compound; space group; system; theory; remark; result; experimental value
BeCdZn₂Se₄; No. 160; on the lattice of BeCdZn2S4; DFT (PBEsol); -; "mean electronic relative permittivity 7.198; long-wavelength refractive index (mean over directions) 2.683; birefringence (extraordinary less ordinary index) 0.061"; -
Ag₂Ga₂SeSTe₂; No. 5; -; HSE06 hybrid DFT; without LO-TO splitting; highest zone-center phonon 323 cm⁻¹; -
Ta₄AlW₅; No. 123; +0.5% biaxial strain in the (001) plane; SevenNet-0 (machine-learned potential); -; "energy relative to the unstrained cell 0.478 meV/atom; mean in-plane stress, positive in tension 0.930 GPa"; -
Ga₅AlAs₄Sb₂; No. 25; -; SCAN+rVV10; -; electron effective mass 0.04 electron masses; -
Rb₃La₃S₃Te₂Se; No. 8; -; DFT (PBEsol); -; "transverse speed of sound in a polycrystal 2.042 km/s; elastic Debye temperature 210.0 K"; -
L21-TiNi₂Al; -; -; HSE06 hybrid DFT; without LO-TO splitting; highest zone-center phonon 325 cm⁻¹; -
LiBaSb; P4/nmm; -; PET-MAD-S 1.6 (machine-learned potential); -; formation energy -1.17 eV per atom; -
ScRhZn₂Cd₂; No. 44; -; HSE12; doubtful: it includes the strain energy of another functional's geometry; energy of mixing from ScRhZn4 and ScRhCd4 in the F-43m structure 44.19 meV/atom; -
HfTiZn2; P4mm; -; DFT-LDA; -; volume 15.8 Å³ per atom; -
Ag₂HfBr₆; No. 162; -; r²SCAN+D3(BJ); -; volume 29.0 Å³ per atom; -
BaCu₂GeSe₄; No. 23; -1.5% biaxial strain in the (001) plane; r2SCAN meta-GGA; -; "energy relative to the unstrained cell 2.641 meV/atom; mean in-plane stress, positive in tension -1.087 GPa"; -
VPt3; Pm-3m; -3% uniaxial strain along [001]; r2SCAN meta-GGA; -; volume 14.7 Å³ per atom; unstrained VPt3 (Pm-3m): volume = 14.59 Å³/atom (diffraction)
Ga₂Al₂N₃As; No. 35; -; DFT-LDA; -; volume 13.1 Å³ per atom; -
AuSeO3; P21/m; -; MGGAC; -; theoretical band gap 0.00 eV; -
Sc2OS; R-3m; -; DFT (PBEsol); doubtful; "resistivity from phonons at 300 K (in the basal plane) 56.44 μΩ cm; resistivity from phonons at 300 K (along c) 129.6 μΩ cm; electron-phonon coupling constant λ 0.176; electrons' mean free path at 300 K 9.329 nm"; -
MgVN₂; No. 166; -; MACE-MPA-0 (machine-learned potential); -; lowest optical phonon at the zone centre (negative if imaginary) -54.33 cm⁻¹; -
OsB (osmium monoboride); No. 71; -; r2SCAN meta-GGA; -; phonon-limited resistivity at 300 K 9.5 μΩ cm; -
NbOsSb; F-43m; -; MACE-MPA-0 (machine-learned potential); -; "longitudinal speed of sound in a polycrystal 5.261 km/s; transverse speed of sound in a polycrystal 2.496 km/s; elastic Debye temperature 308.4 K"; -
Li₃YSc₂S₃Te₃; No. 157; +1.6% biaxial strain in the (10-10) plane; PET-OMAD-S (machine-learned potential); -; volume 24.6 Å³ per atom; -
CaZn₃O₄; No. 115; -; DFT (PBEsol); doubtful; static dielectric constant 9.3; -
Mn₂P (dimanganese phosphide); No. 129; -; TASK; not the ground state; magnetic moment 1.94 μB per atom; -
FeTe (iron telluride); No. 194; -; DFT-LDA; -; magnetic moment 1.06 μB per atom; -
In₂Ga₄NP₄As; No. 1; -1% biaxial strain in the (100) plane; HSE06 hybrid DFT; -; theoretical band gap 1.11 eV; -
WTa₃; No. 71; -; r²SCAN+SOC; -; theoretical band gap 0.00 eV; -